First-principles data

r²SCAN gives hexagonal LiLaGe in No. 189 a K_0 of 53 GPa. r²SCAN predicts that trigonal Cs₂NaCrI₆ in No. 164 has a calculated E_g (direct) of 1.56 eV. HSE predicts that orthorhombic Rb₂HgSe₂ in No. 72 has a calculated E_g (direct) of 2.16 eV. r2SCAN+D4 predicts that (PH3I2)(PI2Cl) in P1 has an average volume per atom of 29.0 Å³/atom. r²SCAN gives rhombohedral CsNaGa₂H₈ in No. 148 a density of 2.52 g/cc, an energy above the lowest-energy combination of other phases of 5 meV/atom and an atomisation energy per atom of 2.39 eV per atom. r²SCAN gives rhombohedral LaGd₂Pt₂ in No. 148 a ΔE_f of -1.03 eV per atom. r2SCAN+rVV10 predicts that monoclinic RbNi(SeH)Se in No. 11 has a ΔE_f of -0.56 eV per atom. r2SCAN+rVV10 predicts that monoclinic Tl₃TmTeSe₅ in No. 8 has a density of 7.64 g/cc and an energy above the lowest-energy combination of other phases of 37 meV/atom. r²SCAN gives rhombohedral Mg(ClO₄)₂ (anhydrous magnesium perchlorate) in No. 148 a calculated E_g (direct) of 6.90 eV. HSE predicts that Hf4Ta2O13 in Ima2 has an average volume per atom of 10.6 Å³/atom. GGA-PBE predicts that monoclinic MnSbS in No. 14 has a net magnetization of 0.00 μB/atom. r2SCAN+U+rVV10 gives tetragonal K₂CuFeCl₆ in No. 83 a ΔE_f of -1.50 eV per atom. r2SCAN+rVV10 predicts that tetragonal ReF₄ (rhenium(IV) fluoride) in No. 139 has a largest atomic magnetic moment of 1.33 Bohr magnetons, a spontaneous magnetization of 0.00 T and an energetic preference for ferromagnetism over the lowest-lying alternative ordering of -178.8 meV per magnetic atom. r²SCAN predicts that tetragonal Ba₃HfRe₂O₉ in No. 123 has a net magnetization of 0.33 μB/atom. r²SCAN predicts that cubic KCr₂F₆ in No. 225 has a largest atomic magnetic moment of 2.86 Bohr magnetons, a spontaneous magnetization of 0.65 T, an abs(P(E_F)) of 100 % and an energetic preference for ferromagnetism over the lowest-lying alternative ordering of 13 meV per magnetic atom. HSEsol gives triclinic SrCaP₂Se₆ in No. 2 an average volume per atom of 25.3 Å³/atom. r²SCAN predicts that rhombohedral CaCO₃ (calcium carbonate) in No. 155 has an average volume per atom of 12.4 Å³/atom. Experimentally, CaCO3 (R-3c) has a volume of 12.27 Å³/atom (diffraction). GGA-PBE predicts that vacancy-ordered double perovskite rubidium hexabromotitanate(IV) has an average volume per atom of 35.0 Å³/atom. r²SCAN gives MnVO3 in Cc a density of 5.02 g/cc, an energy above the lowest-energy combination of other phases of 41 meV/atom, an atomisation energy per atom of 5.64 eV per atom and a DOS at E_F of 0.14 per eV per atom. G0W0 with the Bethe-Salpeter equation (from r2SCAN) gives tetragonal MgAl₂ZrN₄ in No. 82 a calculated G0W0+BSE optical gap of 4.38 eV, a lowest direct exciton energy (G0W0+BSE) of 4.47 eV and a calculated exciton binding energy included in the optical gap of 0.35 eV. GGA-PBE gives Cs4NaGdTe4 in I-4 a largest atomic magnetic moment of 6.96 Bohr magnetons, a spontaneous magnetization of 0.15 T and an energetic preference for ferromagnetism over the lowest-lying alternative ordering of 0.0 meV per magnetic atom. r²SCAN gives triclinic Na₂(NO₂)(NO₃) in No. 1 a ΔE_f of -0.94 eV per atom. r2SCAN+U predicts that monoclinic Sr₂U₂O₇ in No. 6 has a density of 7.26 g/cc and an energy above the lowest-energy combination of other phases of 35 meV/atom. r²SCAN predicts that tetragonal CuMn₂PN₄ in No. 121 has a density of 5.02 g/cc, an energy above the lowest-energy combination of other phases of 129 meV/atom, an atomisation energy per atom of 4.49 eV per atom and a DOS at E_F of 0.24 per eV per atom.